DFT results

revTPSS predicts that bcc barium has a volume of 61.6 Å³/atom. When Ba (Im-3m) is measured, the volume is 63.44 Å³/atom (300 K, diffraction).
PET-OMATPES (a learned potential that was trained on r2SCAN), at its own relaxed structure and not DFT's gives cotunnite-type SrH2 (space group Pnma) a volume of 14.9 Å³/atom. Experimentally, it has a volume of 14.93 Å³/atom (293 K, diffraction).
DFT-r2SCAN predicts that orthorhombic Pd2Ga (space group No. 62) has a volume of 14.7 Å³/atom. When it is measured, the volume is 14.54 Å³/atom (diffraction).
r2SCAN0 gives monoclinic Ba3V4O13 (space group No. 15) a volume of 16.7 Å³/atom. As measured, it has a volume of 16.68 Å³/atom (diffraction).
rev-vdW-DF2 gives K2S (space group Fm-3m) a volume of 33.4 Å³/atom. As measured, it has a volume of 33.65 Å³/atom (diffraction).
B3LYP gives tetragonal CsPb2Br5 (space group I4/mcm) a volume of 40.0 Å³/atom.
PET-OMat (a learned potential that was trained on PBE), at its own relaxed structure and not DFT's gives C15 LuRh2 (space group Fd-3m) a volume of 17.3 Å³/atom. In the lab, it shows a volume of 16.99 Å³/atom (diffraction).
DFT-PBE predicts that rhombohedral LiBaB9O15 (space group No. 167) has a volume of 11.9 Å³/atom. When it is measured, the volume is 11.43 Å³/atom (diffraction).
optB86b-vdW predicts that CdCl2-type cobalt chloride (space group No. 166) has a volume of 20.0 Å³/atom. In experiments on it, the volume is 21.09 Å³/atom (diffraction).
MS2 gives fluorite cadmium fluoride a volume of 13.1 Å³/atom. In the lab, it shows a volume of 13.03 Å³/atom (diffraction).
rev-vdW-DF2 predicts that cubic bismuth germanate (space group No. 220) has a volume of 15.5 Å³/atom. In the lab, it shows a volume of 15.34 Å³/atom (diffraction).
vdW-DF3-opt2 gives L21 Pd2ZrAl a volume of 16.5 Å³/atom.
LAK gives shandite-type Co3Sn2S2 a volume of 17.4 Å³/atom. In the lab, it shows a volume of 15.54 Å³/atom (diffraction).
RPBE predicts that o-Ni4B3 has a volume of 8.6 Å³/atom. When it is measured, the volume is 8.36 Å³/atom (diffraction).
PET-OMat (a learned potential that was trained on PBE), at its own relaxed structure and not DFT's gives antifluorite potassium oxide a volume of 22.7 Å³/atom. Experimentally, it has a volume of 22.22 Å³/atom (diffraction).
DFT-r2SCAN predicts that AlB2-type NbB2 (space group P6/mmm) has a volume of 9.2 Å³/atom.